According to r2SCAN meta-GGA, tetragonal Zr3GeO8 (I-42m) (+2% biaxial strain in the (110) plane) has a theoretical smallest direct gap of 4.731 eV.
At the TASK level, tetragonal YAgF4 (P4/mmm) (on the lattice of LaAgF4) shows a theoretical smallest direct gap of 4.688 eV.
According to HSE06 hybrid DFT, GaAl3As2BiSb (Cm) has a theoretical smallest direct gap of 0.663 eV.
According to HSE06 hybrid DFT, rhombohedral HgInPSe (R3m) has a theoretical smallest direct gap of 0.619 eV.
At the r2SCAN+D3(BJ) level, beta-MoSi2 (P6222) (+5.4% shear strain between [1-100] and [0001]) (remark: doubtful: the gap is so narrow that the bands may be crossed or inverted) shows a theoretical smallest direct gap of 0.664 eV.
At the HSE06 hybrid DFT level, KNaNb2O6 (Pm) (-2.25% biaxial strain in the (001) plane) shows a theoretical smallest direct gap of 4.217 eV.
At the r2SCAN+rVV10 level, cubic K2NaRhF6 (Fm-3m) shows a theoretical smallest direct gap of 2.624 eV.
According to HSE06 hybrid DFT, tetragonal BeHg2Zn2Se5 (I-4m2) (-1.2% uniaxial strain along [100]) has a theoretical smallest direct gap of 1.308 eV, a strain-induced change in total energy of 0.753 meV per atom and a uniaxial tensile stress (negative in compression) of -0.838 GPa.
According to rVV10, triclinic SbSe2S3F (P1) has a theoretical smallest direct gap of 0.703 eV.
At the GLLB-SC level, tetragonal Al2BP3 (I-4m2) shows a theoretical smallest direct gap of 1.851 eV.
At the HSEsol level, monoclinic Pb3ZnSeTe3 (Cm) shows a theoretical smallest direct gap of 0.870 eV.
According to evGW0@r2SCAN, In5AlP4As2 (P3m1) (+0.8% biaxial strain in the (0001) plane) has a theoretical smallest direct gap of 1.232 eV.
According to DSH, monoclinic Ba2Sb2O5 (P21/c) has a theoretical smallest direct gap of 3.630 eV.
According to DFT (PBEsol), orthorhombic MgZnTe2 (Pmc21) (-1.2% biaxial strain in the (100) plane) has a theoretical smallest direct gap of 1.609 eV.
According to HSE06 hybrid DFT, rhombohedral NaBiS2 (R-3m) (on the lattice of CuBiS2) has a theoretical smallest direct gap of 2.564 eV. As measured, NaBiS2 (alloy, Fm-3m) has a band gap of 1.4 eV (nanostructure, optical absorption).
At the vdW-DF-C09 level, orthorhombic GaTe (Fmm2) (on the lattice of AlTe) shows a theoretical smallest direct gap of 0.784 eV. Measurements on GaTe (P63/mmc) find a smallest direct gap of 1.45 eV (film, optical transmission).